compound; symmetry; case; method; remark; result; expt.
Rh8Ni; I4/mmm; -; MACE-MPA-0 (machine-learned potential); -; volume 13.9 Å³/atom; -
Y2FePt3Ge4; P-4m2, #115; neutral Y on the Pt site (Y(Pt)) (4-fold site), 30-atom cell; GAM; -; "N(E) within ~0.4 eV of E_F 0.604 states/eV per atom; near-E_F spin polarization -28.88 %; maximum atom-resolved spin moment 2.586 μB"; -
Ti2Ru; Cmcm, #63; (010) facet, 13.2 Å film; PBEsol; -; work function φ 4.49 eV; -
Hf6PtBi; Pm-3, #200; neutral Bi vacancy (V(Bi)), 32-atom cell, from the pure elements; r2SCAN; -; defect formation enthalpy ΔH_f 3.62 eV; -
In5AsSb4; I-4; (100) surface, 15.2 Å film; r2SCAN; -; IP 4.50 eV; -
Cr6GaGe; Pm-3, #200; -; HSE06; -; N(E) within ~0.4 eV of E_F 0.554 states/eV per atom; -
Nb5Ga3; I4/mcm, #140; (101) facet, 11.3 Å film; PBEsol; -; N(E) within ~0.2 eV of E_F 0.880 states/eV per atom; -
ScSH; P-6m2; Cd substituting for Sc, 1 in 8; HSE06; -; "computed maximum gap around the Fermi energy 1.654 eV; computed energy of the lowest unoccupied state relative to the highest occupied state 0.000 eV"; -
Hf2Rh2Au; P4/mbm, #127; (100) facet, 3.7 Å film; PBEsol; -; surface energy per unit area 1.97 J/m2; -
TlAsTe2; R3m, #160; (11-20) facet, 8.3 Å film; PBEsol; -; IP 4.60 eV; -
IrPt2CuAl8; C222, #21; neutral Al on the Pt site (Al(Pt)) (next to 8 Al and 2 Ir), 36-atom cell; PBEsol; -; N(E) within ~0.4 eV of E_F 0.408 states/eV per atom; -
SrMg3La2; P4/mmm; (110) surface, 11.3 Å film; PBEsol; -; work function φ 3.05 eV; -
Ba2Mg4Sn3Sb; P-4m2, #115; Si atom occupying a Sb lattice site (Si(Sb)), 1 in 4; r2SCAN; doubtful; N(E) within ~0.4 eV of E_F 0.241 states/eV per atom; -
Y3Se2; R-3m, #166; neutral Y vacancy (V(Y)) (3-fold site), 35-atom cell; PBEsol; -; N(E) within ~0.4 eV of E_F 0.766 states/eV per atom; -
Sr2Nb2O7; C2/m, #12; (110) facet, 11.2 Å film; HSE06; -; computed band-gap energy 5.69 eV; bulk Sr2Nb2O7 ((110) layered perovskite, Cmc21): band gap = 4.1 eV
SrAu2AgAl2; -; (11-20) film, about 9 Å thick, with Cd for the outermost Ag; mBEEF; doubtful; work function φ 4.04 eV; -
Re4CrSi3; I4/mcm, #140; -; PBEsol; -; volume 13.0 Å³/atom; -
KCuH2; I-42d, #122; -; MN12-L; -; hole eff. mass (directional harmonic avg.) 0.748 m0; -
Au2InSn3; P-6m2, #187; neutral Sn on the In site (Sn(In)), 36-atom cell; rMS-RPBEl; -; N(E) within ~0.4 eV of E_F 0.424 states/eV per atom; -
Ba2Sr2Cu; P4/mmm; -; HSE06; doubtful: it includes the strain energy of another functional's geometry; enthalpy of formation 0.00 eV per atom; -
Sc7Rh2Se2; Imm2; -; vdW-DF3-opt2; -; N(E) within ~0.4 eV of E_F 0.850 states/eV per atom; -
ZnCdHg2Te4; Cm, #8; -; PET-OMAD-S (machine-learned potential); -; volume 32.8 Å³/atom; -
Fe3Ir; Pmmn, #59; -; MS-PBEl; doubtful; net spin moment 0.38 μB per atom; -
TiO2(B); C2/m, #12; -; PBEsol; -; volume 11.8 Å³/atom; TiO2 (P42/mnm): volume = 10.41 Å³/atom (diffraction)
Cd3HgS2Te2; P3m1, #156; (11-20) facet, 10.9 Å film; HSE06; -; electron affinity (EA) 3.94 eV; -
LiCd2GaSe4; I-42m, #121; -; B1WC; -; computed band-gap energy 2.28 eV; -
Ba2LaAu; P4mm, #99; (110) facet, 8.3 Å film; PBEsol; -; surface energy per unit area 0.49 J/m2; -
Ti2TaPt3; Imma, #74; Mn atom occupying a Ti lattice site (Mn(Ti)) (next to 8 Pt, 2 Ta and 2 Ti), 1 in 12; r2SCAN; -; maximum atom-resolved spin moment 3.862 μB; -
LaPd2GaGe; P4/nmm, #129; -; PET-OMat-S (machine-learned potential); -; enthalpy of formation -0.85 eV per atom; -
In2TeSe; P-3m1, #164; -; HSE06+D3; -; "computed smallest valence-to-conduction band gap at the same k-point 0.968 eV; hole eff. mass (directional harmonic avg.) 0.232 m0"; -
rutile VO2; P4_2/mnm, #136; (110) facet, 12.8 Å film; vdW-DF2; -; net spin moment 0.33 μB per atom; -
RbAgO2; Pmmm, #47; F atom occupying an O lattice site (F(O)), 1 in 16; TASK; -; "net magnetic moment of the simulation cell (spin only) 0.996 μB; maximum atom-resolved spin moment 0.190 μB"; -